Formula, Symmetry, Case, Theory, Remark, Result, experimental value
Cs2AgBiCl6 double perovskite, "Fm-3m, cubic", -, r2SCAN+D3, -, calculated energy gap 2.17 eV, optical gap = 2.77 eV (at an unstated temperature)
CdCl2-type NiI2, R-3m, on the r2SCAN+U+rVV10 structure, "r2SCAN+U+rVV10 with independent particles and HSE06's gap, at long wavelengths", -, refractive index 2.39; birefringence δ 0.0937, -
NaAsSe2, "Pbca, orthorhombic", -, PBE0, -, calculated Eg^dir 2.49 eV, "NaAsSe2 (Pc): optical gap = 1.87 eV (roughly, from a Tauc plot that assumes a direct gap, at room temperature, by diffuse reflectance, on a powder)"
double perovskite Ca2AlNbO6, -, -, r2SCAN+D4, -, calculated Eg^dir 4.10 eV, -
matlockite-type BaClF, "P4/nmm, tetragonal", -, rev-vdW-DF2, -, average volume per atom 23.1 Å³ per atom, volume = 23.25 Å³/atom (diffraction)
Ba3Er2P4S16, "Pbcn, orthorhombic", -, r2SCAN+D3, -, formation energy from the elements -1.40 eV/atom, -
LiCuVO4, Imma, -, revPBE+D3, -, spin contribution to the Cu magnetic moment 0.59 Bohr magnetons, "ordered moment = 0.31 μB (orthorhombically distorted inverse spinel, single crystal, for Cu, elastic neutron diffraction)"
perovskite GdScO3, -, -, r2SCAN+rVV10, -, spin contribution to the Gd magnetic moment 6.85 Bohr magnetons, -
WAl4, "Cm, monoclinic", -, optB86b-vdW, -, net spin moment 0.00 Bohr magnetons per atom, -
half-Heusler HfPtSn, -, -, PBE0, -, calculated energy gap 1.87 eV, -
zinc-blende InAs, -, -, HSE06, -, Γ-point TO mode frequency 213 cm⁻¹, zone-centre TO phonon = 6.57 THz (cubic)
orthorhombic SiP, "Cmc21, orthorhombic", -, optB88-vdW, -, average volume per atom 21.0 Å³ per atom, "volume = 20.64 Å³/atom (293 K, diffraction)"
3R-ZrCl2, -, -, PBEsol, -, average volume per atom 22.5 Å³ per atom, volume = 21.33 Å³/atom (diffraction)
spinel ZnGa2O4, "Fd-3m, cubic", -, rVV10, without LO-TO splitting, highest Γ-point phonon frequency 657 cm⁻¹, "highest zone-centre phonon = 706 cm⁻¹ (powder, Raman)"
Ti2AlN, P63/mmc, -, r2SCAN, -, formation energy from the elements -1.29 eV/atom, -
BaZnOS, "Cmcm, orthorhombic", -, r2SCAN, -, average volume per atom 19.5 Å³ per atom, "volume = 19.47 Å³/atom (240 K, diffraction)"